DFT results

| compound | space group | system | functional | remark | result | expt. |
|---|---|---|---|---|---|---|
| inverse spinel NiFe<sub>2</sub>O<sub>4</sub> | Imma | - | optB86b-vdW | - | volume 10.1 Å³/atom | - |
| lacunar spinel GaNb<sub>4</sub>S<sub>8</sub> | - | - | OFR2 | - | lattice constant a 9.971 Å | a = 9.987 Å (50 K, diffraction) |
| OsGe2 | C2/m | - | LAK | - | formation energy 0.01 eV/atom | - |
| K<sub>2</sub>O<sub>2</sub> | Cmce | - | optB86b-vdW | - | formation energy -1.23 eV/atom | formation enthalpy -495.8 kJ/mol (298 K) |
| B32 LiIn | - | - | BLYP | - | lattice constant a 7.042 Å | a = 6.789 Å (NaTl type) |
| Co2FeSi | Fm-3m | - | PET-OMat (a learned potential that was trained on PBE), at its own relaxed structure and not DFT's | - | volume 11.1 Å³/atom | - |
| anosovite-type Ta<sub>3</sub>N<sub>5</sub> | - | - | OFR2 | - | lattice constant a 3.880 Å; lattice constant b 10.247 Å; lattice constant c 10.265 Å | a = 3.893, b = 10.264, c = 10.264 Å (diffraction, on the paper's own axes) |
| TeCl<sub>4</sub> | C2/c | - | MACE-MPA-0 (a learned potential that was trained on PBE), at its own relaxed structure and not DFT's | - | volume 36.6 Å³/atom | volume 29.59 Å³/atom (173 K, diffraction) |
| β-Ga<sub>2</sub>O<sub>3</sub> | - | - | revPBE+D3 | - | lattice constant a 12.353 Å; lattice constant b 3.068 Å; lattice constant c 5.855 Å; cell angle β 103.68 degrees | a = 4.982, c = 13.433 Å (298 K, on the paper's own axes) |
| TlCl | Pm-3m | on the r2SCAN+rVV10 structure | r2SCAN with spin-orbit coupling, by independent particles and with the shift to HSE06's gap, at 589 nm | - | refractive index 2.48; birefringence 0.000 | refractive index 2.247 (at 589 nm, 298 K) |
| Rh<sub>2</sub>S<sub>3</sub> | Pbcn | - | PET-OMat (a learned potential that was trained on PBE), at its own relaxed structure and not DFT's | - | formation energy -0.47 eV/atom | formation enthalpy -262.47 kJ/mol (298 K) |
| rock-salt EuS | Fm-3m | - | LAK | - | isotropic shear modulus 39.5 GPa; isotropic Young's modulus 95.7 GPa; isotropic Poisson's ratio 0.212; elastic constant C11 135 GPa; elastic constant C12 15.5 GPa; elastic constant C13 15.5 GPa | C11 131 GPa (cubic, 77 K), C12 11 GPa (cubic, 77 K) |
| Magnéli phase V<sub>5</sub>O<sub>9</sub> | P-1 | - | LAK | - | computed band gap 0.00 eV | band gap 0.2 eV |
| PbHfO<sub>3</sub> | Pbam | - | PBE0 | of the electrons alone, at long wavelengths | refractive index 2.27; birefringence 0.0364 | - |
| rock-salt SrSe | Fm-3m | on the r2SCAN+rVV10 structure | r2SCAN+rVV10 with independent particles and r2SCAN+rVV10's gap, at 589 nm | - | refractive index 2.38; birefringence 0.000 | refractive index 2.22 (at 589 nm) |
| NaH<sub>3</sub>Se<sub>2</sub>O<sub>6</sub> | P2<sub>1</sub>/c | - | PBE | - | computed least direct gap 4.39 eV | optical gap 4.95 eV (α, single crystal, 293 K, optical absorption edge) |
| Pd3Si | Pnma | - | SCAN | - | formation energy -0.67 eV/atom | formation enthalpy -253 kJ/mol (298 K) |
| alpha-ThSi2-type LaSi<sub>2</sub> | I4<sub>1</sub>/amd | - | SCAN | - | volume 21.7 Å³/atom | - |
| BaHgS<sub>2</sub> | Pmc2<sub>1</sub> | - | PBE+D3 | - | formation energy -1.25 eV/atom | - |
| In<sub>4</sub>Te<sub>3</sub> | Pnnm | - | HSE06, corrected for spin-orbit coupling | - | formation energy -0.37 eV/atom | formation enthalpy -235.5 kJ/mol (powder, 298.15 K, bomb calorimetry of the reaction with Te to InTe) |
| melilite-type Sr<sub>2</sub>CdGe<sub>2</sub>OS<sub>6</sub> | - | - | r2SCAN0 | - | volume 24.1 Å³/atom | - |
| B20 FeSi | - | - | PBE+D3 | - | volume 10.7 Å³/atom | - |
| δ-VN | - | - | r2SCAN | - | formation energy -1.24 eV/atom | formation enthalpy -217.1 kJ/mol (combustion calorimetry) |
| CsBi4Te6 | C2/m | on the r2SCAN+rVV10 structure | r2SCANh | - | computed least direct gap 0.89 eV | band gap 0.1 eV (approximate value) |
| BaCuSF | P4/nmm | - | B3LYP | - | computed band gap 3.18 eV | band gap 3.2 eV (298 K, bulk sample, undoped) |
| AgVO<sub>2</sub>(IO<sub>3</sub>)<sub>2</sub> | Pccn | - | SCAN | - | formation energy -0.97 eV/atom | - |
| LaPO<sub>4</sub> | P2<sub>1</sub>/c | with r2SCAN cell and atomic positions | r2SCANh | - | computed band gap 6.84 eV | band gap 8.7 eV |
| CsLaP<sub>4</sub>O<sub>12</sub> | P2<sub>1</sub> | - | SCAN | - | lattice constant a 7.239 Å; lattice constant b 9.321 Å; lattice constant c 8.840 Å; cell angle β 99.61 degrees | - |
| delafossite CuCrO<sub>2</sub> | - | - | r2SCAN | - | computed least direct gap 2.21 eV | smallest direct gap 3.24 eV (powder, 295 K, diffuse reflectance) |
| fcc YH<sub>2</sub> | - | - | HSE06+D3 | - | formation energy -0.86 eV/atom | formation enthalpy -228 kJ/mol |
| cubic Mg<sub>2</sub>Si | - | - | HSE06 | - | formation energy -0.19 eV/atom | formation enthalpy -67 kJ/mol, or -0.23 eV/atom |
| rock-salt SrTe | - | lattice parameters and atomic positions from r2SCAN+rVV10 | r2SCAN0 | - | computed band gap 3.35 eV | smallest direct gap 3.6 eV (optical spectroscopy) |